Simulation summary

HfS8Sn3 [No. 186]; HSE06+D3; calculated energy gap: 1.36 eV
zircon-type ScPO4 [I41/amd]; r²SCAN; calculated energy gap: 5.19 eV [experimental value: optical gap 7.5 eV (powder, exciton peak in VUV luminescence excitation spectrum)]
IrAg71Al8 [P4/m]; r²SCAN; calculated energy gap: 0.00 eV
CaCs4Na3SbTe3 [No. 11]; HSE06; calculated energy gap: 2.06 eV
BaHfN4Ti2 [No. 129]; PBEsol; calculated energy gap: 0.00 eV
Au2Ru2V3 [No. 139]; r²SCAN; calculated energy gap: 0.00 eV
O6Sn2TiZr [No. 146]; HSE06; calculated energy gap: 2.79 eV
rock-salt MgS; HSE06; calculated energy gap: 3.82 eV
Ca4Li10NaNbS20Si4 [No. 5]; HSE06; calculated energy gap: 2.39 eV
C3La2N6 [No. 12]; HSE06; calculated energy gap: 3.83 eV
O9PtSr3Ti2 [No. 165]; HSE06; calculated energy gap: 3.45 eV
BiGeO6Ta [No. 149]; DD-RSH-CAM with spin-orbit coupling; calculated energy gap: 3.86 eV
Sm2O3 [C2/m]; r²SCANh (remark: 4f levels left out); calculated energy gap: 5.10 eV [experimental value: Sm2O3 (B-form, C2/m): optical gap 5.04 eV (film, 298 K, UV absorption edge)]
Ga3O6Rh [No. 148]; HSE06; calculated energy gap: 3.70 eV
Ba6PdGe14Si9O54 [P3]; r²SCAN; calculated energy gap: 2.84 eV
As15B2F2In15S62 [No. 1]; HSE06; calculated energy gap: 2.49 eV
BaMgO6SrW [No. 216]; r²SCAN; calculated energy gap: 3.31 eV
CaTb2Al2GeTe8 [P21/m]; HSE06 (remark: 4f levels left out); calculated energy gap: 1.70 eV
BiCaO6SrTa [No. 146]; r²SCAN; calculated energy gap: 3.45 eV
GaLi4S8SbZn2 [No. 5]; DD-r²SCANH with spin-orbit coupling; calculated energy gap: 3.03 eV
Ca3Pt2 [No. 148]; r²SCAN; calculated energy gap: 0.00 eV
AsHfN [No. 63]; HSE06; calculated energy gap: 0.00 eV
C8N8Ni2W [No. 140]; HSE06; calculated energy gap: 2.53 eV
Sr2GaAl [R3m]; r²SCAN; calculated energy gap: 0.00 eV
Be2N2Zn [No. 164]; G0W0 with spin-orbit coupling; calculated energy gap: 5.05 eV
NdO4Ta [No. 82]; HSE06 (remark: 4f levels left out); calculated energy gap: 5.94 eV
BK3P2 [No. 127]; HSE06; calculated energy gap: 1.72 eV
AgIn7O24Y8 [No. 2]; r²SCANh; calculated energy gap: 1.58 eV
Cs2LaTh5O11N [P-3m1]; HSE06; calculated energy gap: 2.95 eV
O24P6SbTa2Ti [No. 146]; r²SCANh; calculated energy gap: 2.47 eV
Ir5Rh3 [No. 123]; r²SCAN; calculated energy gap: 0.00 eV
SrCaBe3O5 [P3]; r²SCAN+rVV10; calculated energy gap: 3.75 eV